Crystal	Symmetry	System	measured	Functional	Remark	Result
YAu$_{2}$In	-	(110)-oriented film, about 7 Å thick, with Cu for the outermost Au	-	HISS	-	DOS near E$_{F}$ (about ±0.2 eV) 0.459 states/eV per atom
BaCoAuP	P4/nmm	(100) surface, 7.6 Å film	-	DFT-LDA	-	calculated E$_{gap}$ 0.00 eV
NbRh8	I4/mmm	(001) surface, 3.8 Å film	-	r2SCAN+rVV10	-	surface energy γ 3.01 J m-2
TaSn$_{3}$S$_{8}$	P$\bar{3}$m1	point defect Se$_\text{S}$ (site 4 of 4), 1 in 24	-	HSE06+D3(BJ)	-	DOS near E$_{F}$ (about ±0.4 eV) 0.133 states/eV per atom
Sc4InC2S	P-6m2	Si substituting for In, 1 in 4	-	HISS	-	DOS near E$_{F}$ (about ±0.4 eV) 0.102 states/eV per atom
YRuZn$_{2}$	I4/mmm	-	-	HSE06 hybrid DFT	doubtful: it includes the strain energy of another functional's geometry	enthalpy of formation -0.33 eV per atom
NpOI	P4/nmm	Te substituting for I, 1 in 8	-	HSE06+D3(BJ)	-	total spin magnetic moment of the cell 31 Bohr magnetons; largest single-site spin moment (m$_{max}$) 3.365 Bohr magnetons
SrCuMnSe$_{3}$	Cmcm	(110) surface, 11.2 Å film	-	HSE06 hybrid DFT	-	electron work function 4.68 eV
CaLaFeSnO6	Pc	Cl substituting for O (site 6 of 6), 1 in 24	-	r2SCAN+rVV10	not the ground state	total spin magnetic moment of the cell 19 Bohr magnetons; largest single-site spin moment (m$_{max}$) 4.025 Bohr magnetons
Pd$_{5}$S	P$\bar{1}$	-	-	DFT (PBEsol)	-	Debye temperature from elastic constants 284.5 K
NbCo$_{2}$	Fd$\bar{3}$m	point defect Ru$_\text{Nb}$, 1 in 8	-	HISS	doubtful: the cells may be in different spin or electronic states, so their differences needn't come from the stated change	DOS near E$_{F}$ (about ±0.4 eV) 0.361 states/eV per atom; total spin magnetic moment of the cell 35.54 Bohr magnetons
barium silicide (BaSi$_{2}$)	P6/mmm	point defect Pd$_\text{Si}$, 1 in 24	-	r2SCAN-L	-	DOS near E$_{F}$ (about ±0.4 eV) 0.470 states/eV per atom
ilmenite-type lithium metaniobate	-	point defect Si$_\text{O}$, 1 in 24	-	rSCAN	doubtful: it includes the strain energy of another functional's geometry	substitution energy E$_{sub}$ 7.07 eV
Mg$_{7}$PdC$_{4}$	Fd$\bar{3}$m	far pair	-	DFT-LDA	-	calculated occupied-unoccupied gap 0.000 eV
Rb$_{2}$NbCl$_{6}$	Fm$\bar{3}$m	point defect S$_\text{Cl}$, 1 in 24	-	r2SCAN meta-GGA	-	substitution energy E$_{sub}$ 0.60 eV
Zr$_{4}$Cu$_{3}$	I4/mmm	(110) surface, 11.4 Å film	-	r2SCAN meta-GGA	-	mean nearest-neighbor separation 2.698 Å; slab thickness d between the centres of the outermost atoms 9.074 Å; smallest interatomic separation 2.563 Å
TaCo$_{2}$B$_{4}$	Immm	-	-	DFT (PBEsol)	-	lowest optical phonon frequency at Γ (imaginary shown as negative) 172.2 cm^-1
WMoIrRh	Pmmm	neutral W vacancy, 32-atom cell	-	DFT-LDA	-	DOS near E$_{F}$ (about ±0.4 eV) 0.723 states/eV per atom
ZrNbSn	I4/mmm	(100) surface, 8.0 Å film	-	DFT (PBEsol)	-	electron work function 4.21 eV
BaSc$_{2}$As$_{2}$	I4/mmm	(100) surface, 6.6 Å film	-	DFT (PBEsol)	-	DOS near E$_{F}$ (about ±0.2 eV) 1.252 states/eV per atom
Nb$_{2}$Cu	-	(001)-oriented film, about 9 Å thick, with V for the outermost Nb	-	DFT-LDA	-	net magnetization 0.00 μ_B/atom
LiLa$_{2}$FeO$_{6}$	R$\bar{3}$	point defect Ge$_\text{Fe}$, 1 in 4	-	r2SCAN+rVV10	not the ground state	substitution energy E$_{sub}$ 0.32 eV
PrRh3B2	P6/mmm	-	a = 5.468, c = 3.108 Å (hexagonal CeCo3B2-type, single crystal, 293 K, single-crystal XRD)	DFT (PBEsol)	doubtful: the k-mesh, or the interpolation on it, may be too coarse	lattice constant a 5.419 Å; c 3.065 Å
YbFe$_{4}$Ge$_{2}$	P4$_{2}$/mnm	-	-	BEEF-vdW	4f moments left out	net magnetization 0.66 μ_B/atom